Calculated properties

zinc blende GaN with Mg on 4.17% of the cation sites and Ti on 4.17% of the cation sites, stress-free, one quasi-random Ga44Mg2Ti2N48 cell / PBEsol (remark: not checked against measurements) / lattice parameter a 4.510 Å
wurtzite AlN with Y on 16.7% of the cation sites, with the dopants filling adjacent basal planes in turn, stress-free, Al40Y8N48 cell / PBEsol (remark: not checked against measurements) / lattice parameter a 3.212 Å / c 5.167 Å
lutetium-doped Hf0.5Zr0.5O2 in the polar Pca2_1 phase, Lu on 18.8% of cation sites with compensating V_O on 4.69% of O sites, zero external stress, random alloy modelled by one Hf13Zr13Lu6O61 SQS / HSE06 (remark: not checked against measurements; the polar phase is strongly distorted) / lattice parameter a 5.246 Å / unit-cell parameter b 5.088 Å / c 5.129 Å
magnesium and zirconium co-doped zinc blende GaN, 4.17 at.% Mg and 4.17 at.% Zr on the cation sublattice, zero external stress, random alloy modelled by one Ga44Mg2Zr2N48 SQS / PBEsol (remark: not checked against measurements) / lattice parameter a 4.527 Å
Al0.75Sc0.25N (wurtzite), La content 8.33% of cation sites, (0001) film, +1% biaxial strain, one Al32Sc12La4N48 SQS / LDA (remark: not checked against measurements) / lattice parameter a 3.304 Å / c 4.968 Å
MoAl5 (P6_322, no. 182) / r2SCAN / lattice parameter a 4.873 Å / lattice constant c 8.833 Å [experiment: a = 4.912, c = 8.86 Å (diffraction)]
Ba-substituted perovskite SrTiO3 (4 Ba on Sr sites per 8 formula units), one quasi-random cell, (001) film at -3% biaxial strain, space group P42mc, pseudocubic axes a ≤ b / LDA (remark: not checked against measurements; for one orientation of the dopants) / lattice parameter a 3.784 Å / b lattice parameter 3.784 Å / lattice constant c 4.083 Å / V per formula unit 58.46 Å3 / mean angle subtended at a shared anion by adjacent octahedral cations 169.9 degrees
planar-constrained hexagonal h-AlN with 16.7% of the cations replaced by Gd, lattice-matched in plane to wurtzite (0001), biaxially strained by -1%, one SQS supercell (Al40Gd8N48) / PBEsol (remark: not checked against measurements) / lattice parameter a 3.202 Å / c 4.810 Å
polar orthorhombic (Pca21) Hf0.5Zr0.5O2 with Ti on 12.5% of the cation sites, (111) film at 0% biaxial strain, one quasi-random Hf14Zr14Ti4O64 cell / LDA (remark: not checked against measurements) / lattice parameter a 5.174 Å / unit-cell parameter b 4.950 Å / c 4.983 Å
wurtzite AlN with Ga on 66.7% of the cation sites, stress-free, one quasi-random Ga32Al16N48 cell / r²SCAN+rVV10 / lattice parameter a 3.151 Å / c 5.114 Å
180° domain wall on the (11-20) plane in wurtzite Al0.833Ga0.167N, armchair 180° wall, one random site decoration, 240 sites / r²SCAN+rVV10 / monodomain lattice parameter a 3.115 Å / c-axis lattice parameter (single domain) 5.012 Å
polar orthorhombic (Pca21) Hf0.25Zr0.75O2 with Ba on 6.25% of the cation sites and compensating vacancies on 3.12% of the O sites, stress-free, one quasi-random Zr23Hf7Ba2O62 cell / r²SCAN+rVV10 (remark: not checked against measurements) / lattice parameter a 5.307 Å / unit-cell parameter b 5.045 Å / c 5.134 Å
wurtzite Al0.75Sc0.25N with Y on 8.33% of the cation sites, (0001) film at +3% biaxial strain, one quasi-random Al32Sc12Y4N48 cell / LDA (remark: not checked against measurements) / lattice parameter a 3.364 Å / c 4.744 Å
periodic stack of TiO2 and SiO2 (110) layers sharing one rutile lattice, 2 and 1 cation planes in turn, stress-free, space group Cmmm, the ideal rutile cell's axes a ≤ b / PBEsol (remark: not checked against measurements; functionals give different space groups) / lattice parameter a 4.487 Å / b lattice parameter 4.487 Å / lattice constant c 2.849 Å / V per formula unit 28.69 Å3 / largest deviation of α, β or γ from 90° 0.2 degrees
rutile-structured TiO2 with 2 aluminum substituted for titanium and 1 missing oxygen atom per 8 formula units, min-energy config. found, (101) film, 50% of full strain to RuO2 lattice, SG P1, ideal rutile axes / PBEsol (remark: not checked against measurements) / lattice parameter a 4.561 Å / b lattice parameter 4.508 Å / lattice constant c 2.953 Å / V per formula unit 30.34 Å3 / largest deviation of α, β or γ from 90° 1.9 degrees
wurtzite AlN with Mg on 4.17% of the cation sites and Zr on 4.17% of the cation sites, stress-free, one quasi-random Al44Mg2Zr2N48 cell / r²SCAN+rVV10 (remark: not checked against measurements) / lattice parameter a 3.138 Å / c 4.992 Å
Pca2_1 ZrO2:(La,Ge) with 6.25% La and 3.12% Ge on the cation sublattice and 1.56% charge-compensating V_O on the O sublattice, zero external stress, random alloy modelled by one Zr29La2GeO63 SQS / LDA (remark: not checked against measurements) / lattice parameter a 5.217 Å / unit-cell parameter b 5.057 Å / c 5.083 Å
Heusler ScNi2Sn (Fm-3m, no. 225) / r2SCAN / lattice parameter a 6.210 Å [experiment: a = 6.228 Å (diffraction)]
rutile-structured TiO2, (100) film strained 25% of the way to the lattice of RhO2, space group Pnn2, the ideal rutile cell's axes / PBEsol (remark: not checked against measurements) / lattice parameter a 4.586 Å / b lattice parameter 4.562 Å / lattice constant c 2.974 Å / V per formula unit 31.11 Å3
anatase-phase TiO2 with 2 Mg substituted for Ti and 2 O atoms removed in a cell of 8 formula units, most stable arrangement identified, P21 cell fully relaxed at 0 GPa, ideal anatase axis convention with a ≤ b / LDA (remark: not checked against measurements; the anatase cell is probably only metastable; the anatase cell is partly reconstructed) / lattice parameter a 3.424 Å / b lattice parameter 3.781 Å / lattice constant c 10.070 Å / V per formula unit 32.57 Å3 / largest deviation of α, β or γ from 90° 2.1 degrees
polar orthorhombic (Pca21) Hf0.5Zr0.5O2 with Ba on 6.25% of the cation sites and compensating vacancies on 3.12% of the O sites, (111) film at +2% biaxial strain, one quasi-random Hf15Zr15Ba2O62 cell / r²SCAN+rVV10 (remark: not checked against measurements; the polar phase is strongly distorted) / lattice parameter a 5.291 Å / unit-cell parameter b 5.084 Å / c 5.158 Å
planar-constrained hexagonal h-AlN with 33.3% of the cations replaced by Sc, lattice-matched in plane to wurtzite (0001), biaxially strained by -3%, one SQS supercell (Al32Sc16N48) / LDA (remark: not checked against measurements) / lattice parameter a 3.148 Å / c 4.526 Å
superlattice of alternating (001) layers of rock-salt MgO and BeO, stress-free P21 phase, 5 cation planes alternating with 1, pseudocubic frame with a ≤ b / r²SCAN+rVV10 (remark: not checked against measurements; functionals give different space groups) / lattice parameter a 4.194 Å / b lattice parameter 4.202 Å / lattice constant c 4.095 Å / V per formula unit 18.04 Å3 / largest deviation of α, β or γ from 90° 0.7 degrees
(Zn, Si)-codoped w-GaN with Zn on 12.5% and Si on 12.5% of cation sites, zero external stress, random alloy modelled by one Ga36Zn6Si6N48 SQS / LDA (remark: not checked against measurements) / lattice parameter a 3.131 Å / c 5.109 Å